[r²SCAN] C3Si7 [#8], +2.4% (001) biaxial strain, out-of-plane dimension fixed: calculated band gap = 0.00 eV
[PBEsol+DMFT] PdB2F8 [#12]: calculated band gap = 4.42 eV
[RS-DDH] V2Zn3O8 [#166], ε_biax = +1% in the (0001) plane: calculated band gap = 5.19 eV; vs experiment: unstrained V2Zn3O8 (Cmce): band gap = 2.96 eV (powder, UV-vis absorption edge with integrating sphere)
[GGA-PBEsol] CuNi2Rh3 [#156]: formation energy = 0.09 eV per atom